HSE06+D3 run on SO2 (Aea2, no. 41), at a pressure of 1 GPa finished: a-axis lattice constant = 5.921 Å, lattice parameter b = 5.781 Å, c = 5.999 Å, density ρ = 2.072 g/cc, mean distance to the closest neighbouring atom = 1.423 Å, minimum first-shell distance around S = 1.423 Å; vs experimental value: SO2 (Aea2): a = 6.07, b = 5.94, c = 6.14 Å (143 K, diffraction, on the paper's own axes); SO2 (phase not stated) at ambient pressure: density = 1.9 g/cm³
r2SCAN run on Ga2Al3N5 (Imm2, no. 44), at a pressure of 5 GPa finished: a-axis lattice constant = 3.105 Å, lattice parameter b = 15.52 Å, c = 4.382 Å, density ρ = 4.567 g/cc, mean distance to the closest neighbouring atom = 1.885 Å, minimum first-shell distance around N = 1.870 Å
r2SCAN run on NbPt4 (I4/m, no. 87) finished: a-axis lattice constant = 6.304 Å, c = 3.930 Å, density ρ = 18.57 g/cc, mean distance to the closest neighbouring atom = 2.775 Å, average distance between Nb and its 12 nearest neighbours = 2.797 Å
HSE06 run on Cs2CuAuI6 (I4/mmm) finished: a-axis lattice constant = 8.387 Å, c = 12.30 Å, density ρ = 4.942 g/cc, mean distance to the closest neighbouring atom = 2.909 Å
r2SCAN run on Mg2SSe (R-3m) finished: a-axis lattice constant = 3.768 Å, c = 18.47 Å, density ρ = 3.502 g/cc, mean distance to the closest neighbouring atom = 2.648 Å
HSE06 run on AgCd2AlTe4 (I-42m, no. 121), biaxial ε∥ = +1.5%, (001) plane finished: a-axis lattice constant = 6.574 Å, c = 12.36 Å, density ρ = 5.411 g/cc, mean distance to the closest neighbouring atom = 2.715 Å, minimum first-shell distance around Cd = 2.845 Å, longest Cd bond length in the first coordination shell = 2.845 Å
r2SCAN run on CuAu-ordered GaAlN2 (P-4m2), at 7.5 GPa finished: a-axis lattice constant = 3.106 Å, c = 4.371 Å, density ρ = 4.912 g/cc, mean distance to the closest neighbouring atom = 1.885 Å, minimum first-shell distance around N = 1.870 Å, longest N bond length in the first coordination shell = 1.929 Å
PBEsol run on orthorhombic Ag2SO4 (Fddd) finished: a-axis lattice constant = 5.468 Å, lattice parameter b = 11.36 Å, c = 12.22 Å, density ρ = 5.456 g/cc, mean distance to the closest neighbouring atom = 1.720 Å; vs experimental value: a = 5.796, b = 10.224, c = 12.667 Å (diffraction, on the paper's own axes), density = 5.45 g/cm³ (orthorhombic, 302.4 K)
r2SCAN run on Sc2Ru3Sn (C2/m, no. 12) finished: a-axis lattice constant = 7.878 Å, lattice parameter b = 4.551 Å, c = 5.432 Å, density ρ = 8.729 g/cc, mean distance to the closest neighbouring atom = 2.709 Å, average distance between Ru and its 8 nearest neighbours = 2.763 Å
r2SCAN run on Sn5S2Se2Te (R3m), -1.2% biaxial strain in the (10-10) plane (remark: doubtful: the cell's symmetry or starting geometry may have kept it from a lower structure) finished: a-axis lattice constant = 4.223 Å, density ρ = 5.780 g/cc, mean distance to the closest neighbouring atom = 2.969 Å, minimum first-shell distance around Sn = 2.921 Å, longest Sn bond length in the first coordination shell = 3.153 Å, out-of-plane strain ε⊥ for the (10-10) orientation = 0.176 %
r2SCAN run on Ga4BP4Sb (R3m, no. 160), at a pressure of 3 GPa finished: a-axis lattice constant = 3.783 Å, c = 46.99 Å, density ρ = 4.578 g/cc, mean distance to the closest neighbouring atom = 2.298 Å, minimum first-shell distance around Ga = 2.296 Å, longest Ga bond length in the first coordination shell = 2.482 Å
HSE06 run on Bi2O2S (P-3m1, no. 164), biaxial ε∥ = +2%, (0001) plane finished: a-axis lattice constant = 4.032 Å, c = 6.635 Å, density ρ = 8.567 g/cc, mean distance to the closest neighbouring atom = 2.415 Å, minimum first-shell distance around Bi = 2.275 Å, longest Bi bond length in the first coordination shell = 2.419 Å